Calculated properties

| Compound | Symmetry | System | observed | Theory | Remark | Largest single-site spin moment (m_max) [μ_B] |
|---|---|---|---|---|---|---|
| monoclinic sodium manganese oxide (NaMnO2) | P2/c, #13 | - | NaMnO2 (C2/m): ordered moment 2.92 μB (for Mn) | AM05+U | - | 3.853 |
| trigonal ordered Hf0.5Zr0.5Se2 | P-3m1, #164 | neutral V_Zr, 36 atoms per supercell | - | LDA | - | 0.001 |
| TiVTe4 | P2/m | sheet, 1 layer | - | HSE06 | - | 1.774 |
| rhombohedral InNi2O6Sb | R3, #146 | - | ordered moment 1.89 μB (for Ni, at 1.7 K, by neutron diffraction, on a powder) | LDA | not the ground state | 1.535 |